Relaxed structures from a DFT study of Zr on Si's site in HfSiO4 (I41/amd)

They can include metastable forms and reference structures, such as a clean host or a free molecule. Learned potentials proposed many of the starting structures, and made any amorphous part.

A periodic cell (Hf16O64Si15Zr, charge -4), relaxed in r2SCAN with forces of up to 0.18 eV/Å left:
96
Lattice="6.5812 -6.5812 5.9708 6.5812 6.5812 5.9708 -6.5812 -6.5812 5.9708" pbc="T T T"
O -1.229 -1.612 2.713
O 1.213 -1.597 2.663
Si 0.016 -1.668 3.757
Hf 3.233 1.666 3.789
O 3.295 -2.837 4.159
O 3.322 -0.414 4.169
O 0.018 -2.93 4.789
O 0.157 -0.544 4.913
Hf -0.022 -5.049 5.194
Si 3.322 -1.63 5.248
O 2.048 -5.054 5.564
O -4.487 -4.966 5.578
O 4.455 -4.825 5.647
O -2.087 -4.955 5.663
O 2.099 1.624 5.744
O 4.521 1.668 5.652
O 4.535 -1.673 6.326
O 2.107 -1.616 6.307
O 6.708 -3.512 6.53
Si -3.333 -4.922 6.715
Si 3.211 -4.902 6.702
Hf 0.048 -1.703 6.718
Hf 6.565 5.049 6.708
Si 3.334 1.638 6.768
O 6.541 -6.111 6.96
Hf 6.573 -1.59 6.979
O -0.008 -6.153 7.092
O -0.033 -3.757 7.116
O 6.594 0.543 7.074
O 6.551 2.956 7.175
O 2.766 -3.721 7.696
O -3.369 -6.124 7.807
O 3.354 -6.128 7.766
O -3.364 -3.693 7.779
O 3.338 0.423 7.823
O 3.314 2.874 7.829
Hf -3.298 -8.189 8.218
Hf 3.277 -8.2 8.229
Si -0.012 -4.963 8.206
Zr 6.289 -4.477 8.249
Hf 3.4 -1.752 8.222
Si 6.562 1.711 8.198
O -1.245 -8.082 8.547
O 1.217 -8.097 8.536
O -1.21 -1.704 8.59
O 1.223 -1.682 8.6
O 7.936 -1.334 8.738
O 5.312 -1.073 8.715
O -1.254 -4.955 9.256
O 1.175 -5.033 9.311
O 7.782 1.637 9.27
O 5.362 1.677 9.303
O 7.828 -4.84 9.516
Si -0.01 -8.23 9.614
Hf 3.397 -4.876 9.644
Si 6.543 -1.847 9.571
O 5.322 -5.478 9.696
Si 0.009 -1.713 9.667
Hf 3.281 1.614 9.7
Hf 9.855 1.648 9.709
O 3.237 -9.444 10.135
O 3.206 -7.016 10.106
O 3.258 -2.836 10.13
O 9.896 -2.843 10.121
O 9.994 -0.405 10.145
O -0.025 -9.691 10.177
O 3.218 -0.412 10.153
O -0.018 -0.495 10.723
O -0.021 -7.109 10.782
O -0.007 -2.915 10.754
O 6.588 -0.541 10.803
O 6.487 -2.915 10.867
Hf 0.002 -11.529 11.091
Si 3.255 -8.205 11.2
Hf 0.017 -4.982 11.166
Si 3.249 -1.625 11.203
Si 9.898 -1.631 11.196
Hf 6.575 -5.03 11.277
O 2.037 -4.869 11.648
O 4.499 -4.788 11.752
O 4.516 -8.21 12.235
O 2.08 -8.17 12.318
O 11.088 -1.657 12.299
O 2.047 -1.643 12.288
O 4.456 -1.631 12.282
O 8.674 -1.648 12.253
Hf 6.569 -1.65 12.626
Si 3.242 -4.872 12.72
O 6.547 -6.19 13.109
O 6.598 -3.722 13.175
O 3.27 -6.109 13.773
O 3.22 -3.678 13.829
Hf 3.295 -8.179 14.165
Si 6.565 -4.971 14.193
O 5.31 -5.096 15.212
O 7.824 -5.114 15.199

A periodic cell (Hf16O64Si15Zr, charge -4, atomic moments summing to 1.6 μB), relaxed in r2SCAN with forces of up to 0.41 eV/Å left:
96
Lattice="6.5812 -6.5812 5.9708 6.5812 6.5812 5.9708 -6.5812 -6.5812 5.9708" pbc="T T T"
O -1.317 -1.719 2.744
O 1.159 -1.435 2.659
Si -0.049 -1.626 3.736
Hf 3.339 1.694 3.837
O 3.087 -2.741 4.033
O 3.318 -0.375 4.175
O 0.056 -2.869 4.793
O 0.019 -0.461 4.87
Si 3.285 -1.63 5.203
Hf 0.132 -4.95 5.253
O 4.437 -4.338 5.362
O -4.415 -4.842 5.591
O 2.224 -5.073 5.688
O -1.987 -4.954 5.686
O 4.552 1.674 5.685
O 2.117 1.631 5.789
O 2.104 -1.67 6.319
O 4.516 -1.647 6.259
O 5.231 -5.964 6.686
Si 3.675 -5.079 6.689
Si -3.248 -4.874 6.71
Hf 6.598 -1.752 6.693
Hf 0.027 -1.645 6.712
Hf 6.459 5.215 6.685
Si 3.356 1.619 6.794
O 0.036 -6.16 7.142
O 0.085 -3.733 7.122
O 6.603 -3.688 7.054
O 6.641 2.893 7.148
O 6.614 0.428 7.159
O -3.443 -6.088 7.789
O 3.497 -3.805 7.79
O -3.221 -3.667 7.791
O 3.391 0.372 7.826
O 3.147 -6.192 7.874
O 3.315 2.827 7.872
Zr 6.927 -5.571 8.027
Hf -3.364 -8.179 8.179
Hf 3.252 -8.223 8.237
Si 0.059 -4.94 8.223
Hf 3.334 -1.732 8.191
Si 6.599 1.671 8.208
O -1.263 -8.188 8.626
O 1.177 -8.211 8.595
O -1.187 -1.662 8.569
O 1.251 -1.682 8.61
O 5.377 -1.647 8.618
O 7.831 -1.657 8.679
O -1.202 -4.953 9.241
O 1.246 -4.911 9.311
O 7.807 1.648 9.322
O 5.396 1.656 9.312
O 5.384 -5.05 9.441
O 7.967 -4.768 9.565
Si -0.024 -8.173 9.689
Hf 3.4 -4.969 9.692
Si 0.014 -1.685 9.672
Si 6.579 -1.65 9.703
Hf 3.31 1.635 9.733
Hf 9.887 1.725 9.715
O 3.268 -9.448 10.144
O 3.308 -2.869 10.111
O 9.918 -2.817 10.118
O 3.287 -0.443 10.126
O 9.945 -0.4 10.145
O 3.254 -7.024 10.165
O 0.063 -9.386 10.728
O -0.025 -2.925 10.683
O -0.03 -0.446 10.691
O -0.002 -6.956 10.756
O 6.508 -2.829 10.814
O 6.572 -0.42 10.773
Si 3.291 -8.24 11.218
Hf 0.056 -4.902 11.228
Hf 6.6 -4.918 11.172
Si 3.258 -1.657 11.196
Si 9.84 -1.625 11.21
Hf -0.066 -11.506 11.266
O 2.098 -4.929 11.619
O 4.534 -4.921 11.707
O 8.582 -1.66 12.23
O 2.102 -8.223 12.317
O 4.534 -8.233 12.258
O 10.98 -1.773 12.332
O 2.049 -1.675 12.266
O 4.477 -1.615 12.28
Si 3.287 -4.925 12.715
Hf 6.549 -1.649 12.689
O 6.638 -6.176 13.1
O 6.595 -3.706 13.12
O 3.251 -6.158 13.766
O 3.248 -3.689 13.768
Hf 3.307 -8.204 14.199
Si 6.607 -4.954 14.172
O 5.319 -4.993 15.128
O 7.83 -4.962 15.228

A periodic cell (Hf16O64Si15Zr, charge -3, atomic moments summing to 0.8 μB), relaxed in r2SCAN with forces of up to 0.52 eV/Å left:
96
Lattice="6.5812 -6.5812 5.9708 6.5812 6.5812 5.9708 -6.5812 -6.5812 5.9708" pbc="T T T"
O -1.261 -1.597 2.727
O 1.197 -1.553 2.666
Si -0.005 -1.662 3.746
Hf 3.343 1.673 3.831
O 3.117 -2.75 4.034
O 3.323 -0.381 4.185
O 0.032 -2.887 4.811
O 0.057 -0.468 4.851
Si 3.294 -1.64 5.206
Hf 0.12 -4.966 5.254
O 4.424 -4.332 5.361
O -4.43 -4.876 5.605
O 2.211 -5.074 5.682
O -1.993 -4.958 5.679
O 4.546 1.666 5.683
O 2.109 1.654 5.793
O 2.11 -1.69 6.322
O 4.526 -1.644 6.263
O 5.194 -5.948 6.696
Si 3.639 -5.075 6.684
Si -3.246 -4.903 6.713
Hf 0.032 -1.653 6.721
Hf 6.601 -1.664 6.664
Hf 6.484 5.274 6.732
Si 3.352 1.628 6.796
O 6.662 -3.663 6.966
O 0.028 -6.161 7.136
O 0.074 -3.732 7.131
O 6.62 2.896 7.144
O 6.614 0.432 7.164
O -3.381 -6.115 7.8
O 3.491 -3.809 7.797
O -3.254 -3.69 7.794
O 3.382 0.377 7.826
O 3.117 -6.188 7.875
O 3.33 2.834 7.878
Zr 6.76 -5.327 8.043
Hf -3.344 -8.194 8.182
Hf 3.264 -8.213 8.233
Si 0.044 -4.944 8.221
Hf 3.333 -1.726 8.195
Si 6.594 1.681 8.211
O -1.249 -8.171 8.611
O 1.191 -8.202 8.589
O 1.25 -1.659 8.612
O 5.388 -1.671 8.604
O -1.184 -1.646 8.584
O 7.831 -1.663 8.66
O -1.207 -4.952 9.252
O 1.231 -4.917 9.311
O 5.394 1.65 9.316
O 7.802 1.651 9.322
O 5.341 -5.105 9.456
O 7.947 -4.876 9.558
Si -0.015 -8.156 9.673
Hf 3.332 -4.972 9.701
Si 0.021 -1.666 9.685
Si 6.588 -1.667 9.695
Hf 3.314 1.631 9.737
Hf 9.875 1.717 9.711
O 3.302 -9.445 10.14
O 3.289 -2.874 10.115
O 9.907 -2.833 10.119
O 3.304 -0.449 10.119
O 9.95 -0.412 10.149
O 3.249 -7.023 10.164
O 0.051 -9.374 10.704
O -0.009 -2.914 10.681
O -0.007 -0.433 10.726
O 0.008 -6.955 10.768
O 6.533 -2.861 10.794
O 6.575 -0.442 10.772
Hf -0.095 -11.478 11.19
Si 3.301 -8.239 11.219
Hf 0.041 -4.872 11.232
Hf 6.606 -4.939 11.216
Si 3.257 -1.657 11.197
Si 9.858 -1.639 11.214
O 2.094 -4.932 11.619
O 4.535 -4.938 11.706
O 8.6 -1.671 12.237
O 2.102 -8.22 12.306
O 4.538 -8.231 12.27
O 11.008 -1.771 12.334
O 2.045 -1.637 12.269
O 4.484 -1.644 12.27
Si 3.289 -4.937 12.715
Hf 6.559 -1.651 12.681
O 6.64 -6.172 13.095
O 6.588 -3.711 13.12
O 3.246 -6.165 13.771
O 3.258 -3.701 13.765
Hf 3.31 -8.212 14.204
Si 6.608 -4.954 14.172
O 5.329 -5.008 15.144
O 7.823 -4.952 15.238

A periodic cell (Hf16O64Si15Zr, charge -3, atomic moments summing to 2.2 μB), relaxed in r2SCAN with forces of up to 0.37 eV/Å left:
96
Lattice="6.5812 -6.5812 5.9708 6.5812 6.5812 5.9708 -6.5812 -6.5812 5.9708" pbc="T T T"
O 1.146 -1.441 2.646
O -1.3 -1.738 2.728
Si -0.047 -1.64 3.747
Hf 3.335 1.694 3.84
O 3.076 -2.739 4.03
O 3.318 -0.375 4.173
O 0.056 -2.88 4.8
O 0.015 -0.469 4.868
Si 3.28 -1.629 5.205
Hf 0.13 -4.953 5.262
O 4.417 -4.318 5.357
O -4.453 -4.89 5.624
O 2.225 -5.074 5.684
O -2.006 -4.956 5.678
O 4.556 1.682 5.691
O 2.12 1.645 5.775
O 2.102 -1.67 6.326
O 4.514 -1.642 6.257
O 5.262 -5.95 6.657
Si 3.679 -5.068 6.687
Si -3.253 -4.879 6.714
Hf 6.595 -1.739 6.696
Hf 0.027 -1.638 6.726
Hf 6.443 5.017 6.696
Si 3.353 1.625 6.793
O 6.606 -3.68 7.015
O 0.029 -6.153 7.143
O 0.074 -3.726 7.124
O 6.61 0.442 7.148
O 6.633 2.895 7.171
O -3.448 -6.093 7.797
O 3.5 -3.808 7.8
O -3.218 -3.671 7.794
O 3.378 0.379 7.829
O 3.176 -6.198 7.858
O 3.31 2.829 7.877
Zr 6.957 -5.592 7.98
Hf -3.352 -8.189 8.186
Hf 3.243 -8.228 8.242
Si 0.06 -4.931 8.224
Hf 3.335 -1.729 8.194
Si 6.59 1.656 8.223
O -1.266 -8.171 8.618
O 1.177 -8.197 8.591
O 1.253 -1.682 8.623
O -1.181 -1.632 8.602
O 5.382 -1.642 8.61
O 7.83 -1.644 8.669
O -1.192 -4.936 9.259
O 1.25 -4.9 9.31
O 5.385 1.649 9.316
O 7.804 1.642 9.323
O 5.401 -5.083 9.426
O 7.964 -4.806 9.558
Si -0.027 -8.15 9.675
Hf 3.419 -4.971 9.684
Si 0.029 -1.646 9.697
Si 6.582 -1.648 9.7
Hf 3.299 1.626 9.736
Hf 9.878 1.724 9.711
O 3.315 -2.874 10.115
O 9.897 -2.819 10.11
O 3.284 -0.448 10.126
O 3.259 -9.457 10.158
O 3.267 -7.031 10.155
O 9.952 -0.4 10.156
O 0.041 -9.366 10.711
O -0.031 -2.881 10.738
O 0.001 -6.947 10.752
O 6.518 -2.831 10.806
O 0.037 -0.43 10.755
O 6.572 -0.423 10.777
Hf -0.109 -11.427 11.191
Si 3.292 -8.24 11.223
Hf 0.058 -4.91 11.214
Hf 6.604 -4.921 11.153
Si 3.259 -1.662 11.197
Si 9.837 -1.634 11.207
O 2.091 -4.928 11.625
O 4.532 -4.926 11.683
O 8.591 -1.653 12.239
O 2.098 -8.214 12.314
O 4.534 -8.235 12.271
O 10.984 -1.805 12.325
O 2.048 -1.681 12.275
O 4.473 -1.613 12.284
Si 3.292 -4.928 12.707
Hf 6.55 -1.647 12.681
O 6.638 -6.168 13.098
O 6.585 -3.698 13.113
O 3.269 -6.152 13.771
O 3.26 -3.692 13.765
Hf 3.311 -8.201 14.201
Si 6.608 -4.942 14.162
O 5.335 -4.979 15.151
O 7.821 -4.938 15.233

A periodic cell (Hf16O64Si15Zr, charge -1, atomic moments summing to 0.7 μB), relaxed in r2SCAN with forces of up to 0.13 eV/Å left:
96
Lattice="6.5812 -6.5812 5.9708 6.5812 6.5812 5.9708 -6.5812 -6.5812 5.9708" pbc="T T T"
O -1.213 -1.605 2.621
O 1.221 -1.626 2.661
Si -0.011 -1.621 3.716
Hf 3.26 1.628 3.786
O 3.313 -2.871 4.146
O 3.314 -0.442 4.144
O -0.02 -2.843 4.792
O -0.069 -0.41 4.802
Hf -0.01 -4.918 5.219
Si 3.293 -1.653 5.218
O 4.5 -4.986 5.631
O -4.49 -4.924 5.593
O 2.067 -4.914 5.637
O -2.078 -4.93 5.652
O 4.532 1.634 5.656
O 2.104 1.669 5.745
O 2.067 -1.655 6.278
O 4.498 -1.625 6.303
Hf 6.577 -1.621 6.634
Hf 6.586 4.914 6.629
Si 3.286 -4.96 6.715
Si -3.314 -4.944 6.716
Hf -0.012 -1.643 6.686
O 6.68 -6.273 6.844
O 6.556 -3.607 6.836
Si 3.338 1.639 6.761
O 0.001 -6.131 7.106
O -0.015 -3.715 7.108
O 6.575 0.432 7.142
O 6.589 2.853 7.126
O -3.322 -6.169 7.78
O 3.209 -6.181 7.778
O -3.357 -3.735 7.798
O 3.349 -3.74 7.787
O 3.331 0.414 7.826
O 3.347 2.859 7.829
Hf -3.304 -8.232 8.2
Hf 3.297 -8.229 8.198
Si -0.016 -4.924 8.199
Zr 6.372 -4.934 8.231
Hf 3.293 -1.663 8.211
Si 6.577 1.65 8.213
O -1.229 -8.159 8.566
O 1.219 -8.172 8.584
O -1.237 -1.697 8.577
O 1.211 -1.709 8.56
O 7.783 -1.671 8.595
O 5.357 -1.699 8.651
O -1.235 -4.938 9.268
O 1.195 -4.913 9.277
O 5.363 1.658 9.294
O 7.779 1.668 9.307
O 7.845 -5.052 9.53
Si -0.012 -8.186 9.635
Si -0.006 -1.693 9.63
Hf 3.288 -4.951 9.743
Si 6.596 -1.64 9.704
Hf 3.3 1.645 9.713
Hf 9.85 1.633 9.718
O 5.234 -4.482 9.75
O 3.296 -9.438 10.109
O 3.303 -7.015 10.104
O 3.18 -2.853 10.105
O 9.87 -2.872 10.114
O 3.287 -0.43 10.12
O 9.853 -0.444 10.126
O -0.02 -9.432 10.629
O 0.006 -0.45 10.631
O -0.007 -6.991 10.747
O -0.008 -2.884 10.743
O 6.577 -0.392 10.752
O 6.724 -2.786 10.852
Hf 0.015 -11.527 11.106
Si 3.291 -8.225 11.185
Hf -0.002 -4.935 11.181
Si 3.279 -1.658 11.184
Si 9.87 -1.662 11.192
Hf 6.581 -4.893 11.295
O 2.062 -4.955 11.62
O 4.521 -5.088 11.834
O 2.066 -8.207 12.242
O 4.513 -1.681 12.238
O 4.488 -8.233 12.278
O 2.082 -1.673 12.275
O 11.095 -1.669 12.251
O 8.676 -1.649 12.288
Hf 6.595 -1.616 12.666
Si 3.237 -4.977 12.751
O 6.632 -6.174 13.135
O 6.575 -3.698 13.14
O 3.157 -6.178 13.839
O 3.231 -3.732 13.797
Hf 3.265 -8.25 14.18
Si 6.578 -4.941 14.182
O 5.339 -4.964 15.225
O 7.811 -4.924 15.235

A periodic cell (Hf42O168Si41Zr), relaxed in r2SCAN with forces of up to 0.24 eV/Å left:
252
Lattice="-13.1625 0 5.9708 -6.5812 -13.1625 0 3.2906 3.2906 14.927" pbc="T T T"
O -4.505 -8.195 0.315
Si -3.288 -4.936 0.745
O -6.583 -12.865 0.9
O -6.581 -10.167 0.893
O -9.84 -12.733 1.833
O -3.291 -6.153 1.824
O -3.286 -3.718 1.825
Zr -6.587 -11.513 2.236
Si -6.578 -4.918 2.238
Hf -3.281 -1.64 2.24
O -7.796 -8.26 2.645
O -5.367 -8.257 2.644
O -1.212 -1.614 2.646
O -5.356 -1.636 2.654
O -11.974 -11.517 3.329
O -7.793 -4.93 3.317
O -5.362 -4.927 3.315
O -7.931 -11.517 3.582
Si -6.581 -8.23 3.727
Hf -9.868 -4.94 3.729
Hf -3.29 -4.934 3.727
Si -6.572 -1.641 3.734
Hf -9.934 -11.517 3.824
O -9.863 -7.011 4.149
O -3.3 -7.007 4.145
O -9.856 -2.866 4.135
O -3.28 -2.862 4.146
O -9.902 -9.441 4.164
O -3.318 -0.43 4.163
O -13.167 -9.454 4.814
O -6.582 -9.441 4.824
O -13.16 -7.026 4.81
O -6.582 -7.009 4.801
O -6.575 -2.859 4.81
O -6.582 -0.427 4.817
O 0 -0.431 4.825
Hf -13.188 -11.522 5.238
Si -9.878 -8.222 5.235
Hf -13.161 -4.967 5.219
Hf -6.582 -4.933 5.218
Si -9.864 -1.651 5.216
Si -3.293 -1.65 5.232
Hf -6.584 -11.517 5.343
O -17.675 -11.518 5.623
O -15.246 -11.519 5.649
O -11.088 -4.941 5.635
O -8.656 -4.934 5.636
O -4.509 -4.932 5.631
O -2.073 -4.932 5.631
O -11.12 -11.515 5.677
O -8.678 -11.514 5.771
O -15.237 -8.237 6.301
O -11.093 -8.219 6.316
O -8.661 -8.228 6.314
O -4.505 -8.229 6.309
O -11.083 -1.676 6.287
O -4.509 -1.653 6.312
O -8.653 -1.637 6.301
O -2.076 -1.641 6.311
Hf -13.158 -1.706 6.63
Si -16.468 -11.517 6.723
Hf -13.166 -8.239 6.722
Hf -6.585 -8.221 6.72
Si -9.873 -4.933 6.716
Si -3.291 -4.932 6.707
Hf -6.582 -1.647 6.721
Si -9.918 -11.512 6.781
O -13.168 -10.305 7.143
O -13.165 -6.173 7.131
O -6.588 -6.152 7.12
O -13.161 -3.749 7.124
O -6.59 -3.72 7.122
O -6.587 0.426 7.142
O -6.586 -10.291 7.168
O -0.003 0.421 7.168
O -16.493 -10.302 7.803
O -9.922 -10.29 7.847
O -9.874 -6.148 7.798
O -3.291 -6.148 7.784
O -9.875 -3.716 7.796
O -3.292 -3.716 7.788
O -9.91 0.43 7.804
O -3.34 0.427 7.844
Si -13.154 -11.521 8.221
Hf -16.46 -8.231 8.208
Hf -9.877 -8.219 8.224
Hf -3.289 -8.222 8.208
Si -13.163 -4.957 8.209
Si -6.589 -4.936 8.2
Hf -9.876 -1.64 8.209
Hf -3.293 -1.641 8.218
Si 0 1.646 8.238
O -14.385 -8.234 8.625
O -11.951 -8.228 8.632
O -7.801 -8.221 8.626
O -5.366 -8.221 8.622
O -11.947 -1.615 8.616
O -7.802 -1.644 8.622
O -5.37 -1.647 8.625
O -1.215 -1.648 8.622
O -14.363 -11.519 9.302
O -11.945 -11.516 9.308
O -14.379 -4.947 9.286
O -11.948 -4.947 9.288
O -7.802 -4.935 9.283
O -5.37 -4.936 9.27
O -1.221 1.646 9.305
O 1.227 1.646 9.293
O -18.403 -11.519 9.549
Hf -9.874 -11.51 9.729
Si -13.17 -8.231 9.706
Si -6.582 -8.225 9.702
Hf -9.874 -4.932 9.7
Hf -3.291 -4.92 9.672
Si -13.16 -1.642 9.699
Si -6.587 -1.642 9.702
Si 0.003 -1.646 9.7
Hf -16.399 -11.518 9.792
O -16.428 -9.44 10.131
O -9.868 -9.435 10.135
O -9.873 -7.004 10.12
O -3.292 -6.998 10.096
O -9.88 -2.862 10.117
O -3.291 -2.846 10.1
O -9.843 -0.432 10.132
O -3.286 -0.42 10.128
O -13.164 -9.444 10.79
O -6.584 -9.443 10.781
O -13.169 -7.013 10.783
O -6.586 -7.007 10.778
O -13.161 -2.864 10.772
O -6.59 -2.859 10.778
O -6.582 -0.428 10.785
O 0.001 -0.43 10.779
Si -16.451 -8.22 11.199
Si -9.872 -8.215 11.204
Si -3.296 -8.22 11.163
Hf -13.162 -4.939 11.189
Hf -6.585 -4.932 11.181
Si -9.867 -1.651 11.203
Si -3.288 -1.641 11.194
Hf -6.56 1.645 11.206
Hf 0.004 1.643 11.194
O -15.207 -11.52 11.643
O -11.089 -4.936 11.606
O -8.658 -4.935 11.604
O -4.513 -4.881 11.555
O -2.067 -4.882 11.556
O -4.498 1.653 11.62
O -2.066 1.653 11.619
O -17.65 -11.52 11.739
O -4.518 -8.219 12.236
O -15.236 -8.216 12.281
O -11.088 -8.217 12.281
O -8.654 -8.215 12.283
O -8.652 -1.656 12.284
O -11.084 -1.645 12.281
O -4.505 -1.638 12.271
O -2.07 -1.64 12.271
Si -3.29 -4.888 12.621
Hf -13.161 -8.225 12.691
Hf -6.588 -8.224 12.684
Si -9.872 -4.938 12.684
Hf -13.161 -1.651 12.691
Hf -6.578 -1.647 12.688
Hf 0.003 -1.648 12.681
Si -9.826 1.642 12.745
Si -3.279 1.657 12.697
O -13.142 -10.299 13.107
O -6.572 -10.303 13.096
O -13.154 -6.152 13.093
O -6.577 -6.149 13.091
O -13.156 -3.719 13.091
O -6.588 -3.719 13.089
O -6.561 0.427 13.106
O -0.003 0.427 13.093
O -3.291 -6.13 13.63
O -3.289 -3.689 13.73
O -16.398 -10.296 13.805
O -9.864 -10.289 13.773
O -9.87 -6.153 13.766
O -9.869 -3.725 13.766
O -9.817 0.417 13.809
O -3.281 0.438 13.77
Hf -3.295 -8.225 14.063
Hf -9.874 -8.221 14.186
Si -13.155 -4.936 14.171
Si -6.585 -4.933 14.171
Hf -9.865 -1.658 14.189
Hf -3.286 -1.621 14.174
Si -6.561 1.645 14.183
Si 0.001 1.642 14.175
O -14.377 -8.222 14.591
O -11.945 -8.224 14.596
O -7.8 -8.225 14.604
O -5.368 -8.226 14.58
O -11.942 -1.651 14.593
O -7.788 -1.659 14.595
O -5.357 -1.647 14.591
O -1.212 -1.639 14.59
O -14.375 -4.934 15.24
O -5.367 -4.908 15.242
O 1.219 1.614 15.245
O -11.942 -4.936 15.254
O -7.797 -4.946 15.257
O -7.773 1.642 15.262
O -5.346 1.646 15.263
O -1.211 1.656 15.259
Hf -3.291 -4.875 15.58
Si -13.163 -8.226 15.672
Si -6.579 -8.227 15.678
Hf -9.868 -4.942 15.671
Si -6.571 -1.654 15.673
Hf -9.852 1.629 15.674
Hf -3.28 1.657 15.679
O -16.454 -9.449 16.082
O -9.879 -9.438 16.093
O -9.88 -7.011 16.09
O -9.867 -2.879 16.085
O -3.288 -2.834 16.078
O -9.867 -0.453 16.086
O -3.285 -0.41 16.089
O -13.161 -9.444 16.749
O -13.164 -7.008 16.748
O -13.157 -2.862 16.747
O -6.55 -7.013 16.761
O -6.572 -2.869 16.754
O -6.569 -0.437 16.75
Si -9.891 -8.224 17.171
Hf -13.158 -4.934 17.152
Hf -6.576 -4.943 17.167
Si -9.868 -1.665 17.166
Hf -6.565 1.64 17.157
O -11.087 1.59 17.542
O -8.64 1.59 17.54
O -11.085 -4.944 17.577
O -8.651 -4.947 17.579
O -4.497 1.651 17.581
O -15.234 -8.22 18.205
O -11.108 -8.227 18.249
O -11.085 -1.667 18.244
O -8.65 -1.669 18.243
Si -9.864 1.596 18.605
Hf -13.169 -8.227 18.654
Si -9.869 -4.951 18.656
O -13.169 -6.151 19.063
O -13.152 -3.719 19.06
O -6.583 2.858 19.064
O -9.866 2.841 19.607
O -9.865 0.394 19.707
Si -13.158 -4.933 20.142
O -11.944 -1.652 20.562
